Computed values

1. Cs2AgYF6 in Fm-3m, cubic, on the lattice of Cs2NaYF6: LDA average nearest-neighbour interatomic distance 2.324 Å, ⟨d⟩ from the Ag site to its 6 NNs 2.285 Å
2. InGa2Bi3 in P3m1, trigonal, +1.5% biaxial strain in the (10-10) plane: PBE V/N 36.3 Å³/atom
3. ScZnAlO4 in R3m, rhombohedral, +2% biaxial strain in the (0001) plane: PW91 calculated minimum direct band gap 3.311 eV
4. Co3NiFe4 in Im-3m, cubic, -3% uniaxial strain along [001]: PBE V/N 11.5 Å³/atom
5. CrTiCN in Cm, monoclinic, +2.4% biaxial strain in the (001) plane: PBEsol (remark: doubtful) E_strained − E_unstrained 18.44 meV atom⁻¹
6. Tb2FeGa8 in P4/mmm, tetragonal: PBE enthalpy of formation -0.45 eV/atom
7. Mg3SSe2 in P3m1, trigonal: LDA (remark: doubtful: the cell isn't fully relaxed) mh* (harmonic average over directions) 0.516 mₑ
8. ZnMnS2 in P3m1, trigonal: PBE calculated bandgap energy 0.22 eV
9. MnZnO2 in P3m1, trigonal, -1.5% biaxial strain in the (0001) plane: PBEsol calculated bandgap energy 0.00 eV
10. Ga5AlSb6 in Pm: LDA V/N 27.9 Å³/atom
11. ordered Ga0.5Al0.5N in P3m1, trigonal, -2.25% uniaxial strain along [11-20], other dimensions held: LDA average nearest-neighbour interatomic distance 1.882 Å, minimum distance from Ga to its nearest neighbors 1.903 Å, longest Ga–X distance (X = first-shell neighbor) 1.933 Å
12. Zn2SSe in P3m1, +1.5% biaxial strain in the (0001) plane: HSE06@PBE calculated bandgap energy 2.75 eV
13. WMoTe4, sheet, +1.6% biaxial strain in its plane: HSE06@PBE (remark: doubtful: the k-points may have missed a band edge, or a crossing of bands) calculated bandgap energy 1.36 eV
14. TiSiO4 in P2, -1% biaxial strain in the (001) plane: HSE06 calculated bandgap energy 5.81 eV
15. tetragonal BaC2 in I4/mmm: PBE mass per unit volume 3.794 g/cm^3, average nearest-neighbour interatomic distance 1.844 Å, a-axis length 4.408 Å, c-axis length 7.269 Å, ⟨d⟩ from the Ba site to its 10 NNs 3.145 Å; vs lab value: density 3.9 g/cm³ (X-ray density), a = 4.39, c = 7.05 Å
16. CoNiSi4 in R-3m, rhombohedral, +1% biaxial strain in the (10-10) plane: GFN1-xTB (tight binding) E_strained − E_unstrained 1.224 meV atom⁻¹, average in-plane normal stress (+ tensile, − compressive) 1.381 GPa
17. Ga4BAs5 in R3m, rhombohedral: LAK (remark: doubtful: the gap is so narrow that the bands may be inverted) mh* (harmonic average over directions) 0.120 mₑ
18. MnFe2Ni5 in C222, orthorhombic, +3% biaxial strain in the (001) plane: MEAM (force field) E_strained − E_unstrained 19.23 meV atom⁻¹, average in-plane normal stress (+ tensile, − compressive) 8.666 GPa
19. TaCo2 in Fd-3m: PBE total magnetic moment per atom 0.11 μB/atom
20. TiO2 (anatase), -1.5% uniaxial strain along [001]: Buckingham (force field) (remark: without LO-TO splitting) top zone-centre optical mode 821 1/cm; vs lab value: unstrained TiO2 (anatase, I41/amd): highest zone-centre phonon 639 cm⁻¹ (powder, Raman)
21. CeIr5 in P6/mmm, hexagonal: MACE-MPA-0 (machine-learned potential) (remark: without LO-TO splitting) top zone-centre optical mode 189 1/cm
22. Li2CaGeO4 in I-42m, tetragonal, -1.5% biaxial strain in the (001) plane: PBEsol static dielectric constant ε0 9.3
23. Lu3Ni8Al in P63/mmc: PBE enthalpy of formation -0.52 eV/atom
24. CdCl2-type NiCl2: TASK total magnetic moment per atom 0.67 μB/atom
25. Ni6Ge2P in P-62m, hexagonal, +1% biaxial strain in the (0001) plane: SevenNet-l3i5 (machine-learned potential) E_strained − E_unstrained 0.489 meV atom⁻¹, average in-plane normal stress (+ tensile, − compressive) 0.631 GPa
26. InGa2P3 in P3m1, trigonal, -1% uniaxial strain along [0001]: GW (G0W0@PBE) calculated bandgap energy 1.80 eV
27. half-Heusler MnPtSn in F-43m: PBEsol wavenumber of the lowest-lying optical phonon at the Brillouin zone centre (negative if imaginary) 168.7 1/cm
28. MgCd5Se5Te in Cm, monoclinic: PBEsol enthalpy of formation -0.63 eV/atom
29. GeBi2Sb2Te7 in P-3m1, trigonal, -0.5% biaxial strain in the (0001) plane: rev-vdW-DF2 V/N 32.3 Å³/atom
30. hexagonal Gd2O3 in P-3m1, trigonal, -1% biaxial strain in the (0001) plane: HSE06 largest atomic spin magnetic moment 6.843 μ_B
31. ordered CoGe0.5Si0.5 in P21, monoclinic, -1.5% uniaxial strain along [001]: PBE longest Co–X distance (X = first-shell neighbor) 2.863 Å, mean ε_trans 0.432 %
32. Lu4PdGe8 in Pmm2, at 10 GPa: CHGNet 0.3.0 (machine-learned potential) V/N 18.2 Å³/atom